Computed values

1. Ca-Pd-Ga compound Ca2Pd6Ga (space group C2/m, #12), uniaxially strained by -2% along [100]: PET-OMAD-S (machine-learned potential) average volume per atom 17.5 Å^3/atom
2. beryllium cadmium mercury selenide BeCdHgSe3 (space group P3m1, #156): DFT-PBEsol average volume per atom 24.5 Å^3/atom
3. magnesium zinc selenide MgZn3Se4 (space group P-43m, #215): WC average volume per atom 23.3 Å^3/atom
4. nickel (Ni) (space group Fm-3m, #225): MEAM (force field) average volume per atom 10.9 Å^3/atom [observed: volume = 10.94 Å³/atom (293 K, diffraction)]